Ca3Pd2Sn3 (No. 2), neutral vacant Sn site (Va_Sn) (3-fold site), 32-atom supercell; DFT-r2SCAN; average DOS within approximately ±0.4 eV of the Fermi level 0.389 states/eV per atom
Ca2Cu2Mg (No. 164), neutral interstitial N atom (N_i), 30-atom supercell; optB88-vdW; average DOS within approximately ±0.4 eV of the Fermi level 0.566 states/eV per atom
In6GaSb7 (C2/m), Zn substituting for In (site 1 of 3), 1 in 18; DFT-PBEsol; average DOS within approximately ±0.4 eV of the Fermi level 0.572 states/eV per atom
Ge4HfNb4Ti2Zr (No. 38); DFT-PBEsol; average DOS within approximately ±0.4 eV of the Fermi level 0.551 states/eV per atom; energy relative to the composition-weighted average of HfTiNb2Ge2 and ZrTiNb2Ge2 in their I4mm forms 0.158 meV per atom
PdNb2S6 (C2/m), Br substituting for S (site 2 of 3), 1 in 18; rVV10; average DOS within approximately ±0.4 eV of the Fermi level 0.200 states/eV per atom
C2Hf3N2Zr (No. 99), B substituting for C (B_C) (next to 5 Hf and 1 Zr), sublattice concentration 1/8; DFT-PBEsol (remark: doubtful: the k-mesh, or the interpolation on it, may be too coarse); average DOS within approximately ±0.4 eV of the Fermi level 0.189 states/eV per atom
Pt7Ag (Fm-3m), neutral Ag-on-Pt antisite (next to 12 Pt), 32-atom cell; DFT-PBEsol; average DOS within approximately ±0.4 eV of the Fermi level 1.129 states/eV per atom
L21 Co2FeGe, Si substituting for Ge (Si_Ge), sublattice concentration 1/8; DFT-PBEsol; average DOS within approximately ±0.4 eV of the Fermi level 1.120 states/eV per atom; spin polarization P close to the Fermi level -66.29 %; net μ_spin per cell 43.37 μ_B; largest local magnetic moment (spin contribution) 2.801 μ_B
AlFeGe (No. 107); DFT-PBEsol; average DOS within approximately ±0.4 eV of the Fermi level 0.331 states/eV per atom; spin polarization P close to the Fermi level 17.16 %; largest local magnetic moment (spin contribution) 1.123 μ_B
Au2Ca2GaMg3 (No. 8), neutral vacant Mg site (Va_Mg) (next to 3 Au, 5 Ca and 4 Mg), 48-atom supercell; DFT-r2SCAN; average DOS within approximately ±0.4 eV of the Fermi level 0.463 states/eV per atom
Al5Mo (No. 15); DFT-HSE06; average DOS within approximately ±0.4 eV of the Fermi level 0.214 states/eV per atom
CaNiRuSi2 (No. 119), Na substituting for Ca (Na_Ca), sublattice concentration 1/5; r2SCAN+SOC; average DOS within approximately ±0.4 eV of the Fermi level 0.395 states/eV per atom
As3Au5Ba2 (No. 21), Pb substituting for Au (Pb_Au) (site 4 of 4), sublattice concentration 1/15; DFT (LDA); average DOS within approximately ±0.4 eV of the Fermi level 0.387 states/eV per atom
S2Se2TaW, 2D sheet; LDA (VWN); average DOS within approximately ±0.4 eV of the Fermi level 0.479 states/eV per atom
Ca2GePt2 (No. 43); r2SCAN+D3(BJ)-ATM; average DOS within approximately ±0.4 eV of the Fermi level 0.366 states/eV per atom
Ni5Pd3 (No. 166), Mn substituting for Ni (Mn_Ni) (next to 12 Ni), doped with 20% manganese; rMS-RPBEl; average DOS within approximately ±0.4 eV of the Fermi level 0.826 states/eV per atom; spin polarization P close to the Fermi level -45.62 %; net μ_spin per cell 7.599 μ_B; largest local magnetic moment (spin contribution) 3.450 μ_B
MoSTe3W (No. 6), Br substituting for Te (Br_Te) (site 3 of 6), sublattice concentration 1/12; DFT (LDA); average DOS within approximately ±0.4 eV of the Fermi level 0.352 states/eV per atom
CaPd3Sb4Sr2 (No. 115), neutral vacant Sb site (Va_Sb) (site 1 of 3), 30-atom supercell; DFT-HSE06; average DOS within approximately ±0.4 eV of the Fermi level 0.364 states/eV per atom
CoFe6Ni (No. 166), neutral Ni-on-Fe antisite defect (Ni_Fe) (next to 3 Co, 4 Fe and 1 Ni), 32-atom supercell; r2SCAN+rVV10; average DOS within approximately ±0.4 eV of the Fermi level 0.546 states/eV per atom; spin polarization P close to the Fermi level -48.53 %; net μ_spin per cell 74.42 μ_B; largest local magnetic moment (spin contribution) 3.011 μ_B
Ti5Ge3 (P63/mcm), Ta substituting for Ge, 1 in 12; DFT-PBEsol; average DOS within approximately ±0.4 eV of the Fermi level 0.824 states/eV per atom
CaBe2Ge2-type Ir2Si2Y, Zn substituting for Si (Zn_Si) (5-fold site), doped with 25% zinc; DFT-r2SCAN; average DOS within approximately ±0.4 eV of the Fermi level 0.495 states/eV per atom
Al4CuIrNi2 (No. 25); MN12-L; average DOS within approximately ±0.4 eV of the Fermi level 0.306 states/eV per atom
Hf2MoN2Ti (No. 38), O substituting for N (O_N) (next to 4 Hf, 1 Mo and 1 Ti), sublattice concentration 1/8; mBEEF; average DOS within approximately ±0.4 eV of the Fermi level 0.531 states/eV per atom
In2NOY6 (No. 225), neutral vacant In site (Va_In), 40-atom supercell; DFT (LDA); average DOS within approximately ±0.4 eV of the Fermi level 0.617 states/eV per atom
CoFeScSi2 (No. 119), Mn substituting for Fe (Mn_Fe), sublattice concentration 1/5; r2SCAN+rVV10; average DOS within approximately ±0.4 eV of the Fermi level 0.501 states/eV per atom; spin polarization P close to the Fermi level -8.33 %; net μ_spin per cell 2.873 μ_B; largest local magnetic moment (spin contribution) 2.772 μ_B
InPd7Sb2 (No. 139), neutral vacant Pd site (Va_Pd) (8-fold site), 30-atom supercell; DFT-PBEsol; average DOS within approximately ±0.4 eV of the Fermi level 0.364 states/eV per atom
Cu4Ge4U3 (No. 12), Pb substituting for Ge (Pb_Ge) (6-fold site), sublattice concentration 1/12; DFT-PBEsol; average DOS within approximately ±0.4 eV of the Fermi level 1.617 states/eV per atom; spin polarization P close to the Fermi level 75.62 %; net μ_spin per cell 21.7 μ_B; largest local magnetic moment (spin contribution) 2.038 μ_B
AuH3Ti3 (No. 223), Mo substituting for Ti (Mo_Ti), sublattice concentration 1/12; WC; average DOS within approximately ±0.4 eV of the Fermi level 0.598 states/eV per atom
Hf3TiN4 (P4/mmm); DFT-r2SCAN; average DOS within approximately ±0.4 eV of the Fermi level 0.353 states/eV per atom
O4V2Zn (No. 156); DFT-r2SCAN; average DOS within approximately ±0.4 eV of the Fermi level 0.383 states/eV per atom; spin polarization P close to the Fermi level 99.90 %; largest local magnetic moment (spin contribution) 1.704 μ_B; vs measured: O4V2Zn (Fd-3m): ordered moment = 0.65 μB (for V, in the slightly tetragonal phase below 51 K, at 1.8 K, by neutron diffraction, on a powder)
Cu2Ni7 (No. 189), neutral Ni-on-Cu antisite defect (Ni_Cu), 27-atom supercell; DFT-r2SCAN; average DOS within approximately ±0.4 eV of the Fermi level 1.102 states/eV per atom; spin polarization P close to the Fermi level -71.34 %; net μ_spin per cell 14.78 μ_B; largest local magnetic moment (spin contribution) 0.796 μ_B
PdTa (No. 129), Cd substituting for Ta (Cd_Ta), sublattice concentration 1/16; DFT-HSE06; average DOS within approximately ±0.4 eV of the Fermi level 0.361 states/eV per atom